Simulation summary

At the GGA-PBEsol level, Co₂CaGeP (I4mm) shows a room-temperature resistivity of 21.1 μΩ·cm.
According to r²SCAN, CoSn-type InNi has a room-temperature resistivity of 8.2 μΩ·cm.
At the r²SCAN level, CuMo₄ (I4/m) shows a room-temperature resistivity of 38.4 μΩ·cm.
At the GGA-PBEsol level, IrTi (Cmmm) shows a room-temperature resistivity of 25.6 μΩ·cm.
According to GGA-PBEsol, Mo₄Ta (I4/mmm) has a room-temperature resistivity of 5.1 μΩ·cm.
At the GGA-PBEsol level, ZnV₂N (R3̄m) (on the lattice of Ti2ZnN) shows a room-temperature resistivity of 28.0 μΩ·cm.
At the GGA-PBEsol level, TiHfP (P6̄2m) shows a room-temperature resistivity of 92.2 μΩ·cm.
At the r²SCAN level, Ti₄Ta₂C₃N₃ (P3m1) shows a room-temperature resistivity of 49.7 μΩ·cm.
According to r²SCAN, C49 ZrSi₂ has a room-temperature resistivity of 16.9 μΩ·cm. As measured, it has a resistivity of 35 μΩ cm (295 K).
At the r²SCAN level, ordered Ta₂W₀.₅Mo₀.₅Ag (Amm2) (on the lattice of Ta4WMoRu2) shows a room-temperature resistivity of 43.3 μΩ·cm.
At the r²SCAN level, Zr3HfZn4 (P4/mmm) (remark: doubtful) shows a room-temperature resistivity of 31.0 μΩ·cm.
At the GGA-PBEsol level, Nb₂W₄C₃Si₃ (P3m1) shows a room-temperature resistivity of 95.8 μΩ·cm.
At the GGA-PBEsol level, MoTiN (Imma) shows a room-temperature resistivity of 41.8 μΩ·cm.
According to r²SCAN, TiW₄Ta₂ (R3̄m) has a room-temperature resistivity of 14.4 μΩ·cm.
According to GGA-PBEsol, Mo₃V (Immm) has a room-temperature resistivity of 4.7 μΩ·cm.
At the GGA-PBEsol level, AgPt₂Ta (I4/mmm) (on the lattice of HfPt2Ag) shows a room-temperature resistivity of 37.0 μΩ·cm.
At the r²SCAN level, NbO (Pm3̄m) (+0.5% uniaxial strain along [111]) shows a room-temperature resistivity of 18.6 μΩ·cm. Experiment gives unstrained NbO (Pm-3m) a resistivity of 21 μΩ cm (295 K).
According to r²SCAN, CuScMg₂ (F4̄3m) (on the lattice of Mg2ScPd) has a room-temperature resistivity of 21.5 μΩ·cm.
According to GGA-PBEsol, Zn₂Ni₂WTi (P3̄m1) has a room-temperature resistivity of 27.0 μΩ·cm.
According to GGA-PBEsol, Sc4SiGeS2 (I-4m2) (on the lattice of Y4SiGeS2) (remark: doubtful) has a room-temperature resistivity of 59.6 μΩ·cm.
At the GGA-PBEsol level, Ti4Ru3Ag (Pmmm) shows a room-temperature resistivity of 24.6 μΩ·cm.
At the r²SCAN level, Zr₂CO (Pmma) shows a room-temperature resistivity of 39.4 μΩ·cm.
At the r²SCAN level, Co₂LiGe (Fm3̄m) shows a room-temperature resistivity of 4.4 μΩ·cm.
According to r²SCAN, Hf₄C₂SbP (P6̄m2) has a room-temperature resistivity of 68.6 μΩ·cm.
According to GGA-PBEsol, AlZr₂Sc (I4/mmm) has a room-temperature resistivity of 35.7 μΩ·cm.
According to r²SCAN, WNb (Cmmm) (at 2.5 GPa) has a room-temperature resistivity of 5.0 μΩ·cm.
At the GGA-PBEsol level, ordered Ta₁.₅Nb₀.₅C (Pm) shows a room-temperature resistivity of 17.4 μΩ·cm.
At the r²SCAN level, TiSb₂ (P4/nmm) shows a room-temperature resistivity of 56.9 μΩ·cm.
According to GGA-PBEsol, Zr₂CN (P3m1) (on the lattice of Ti2CN) has a room-temperature resistivity of 8.2 μΩ·cm.
At the GGA-PBEsol level, Hf₂GeN (P6₃/mmc) (on the lattice of Ti2GeN) shows a room-temperature resistivity of 9.9 μΩ·cm.
At the r²SCAN level, Sc₃AsS₂ (P3̄m1) shows a room-temperature resistivity of 29.5 μΩ·cm.
At the GGA-PBEsol level, In₃AlBa (I4mm) shows a room-temperature resistivity of 21.6 μΩ·cm.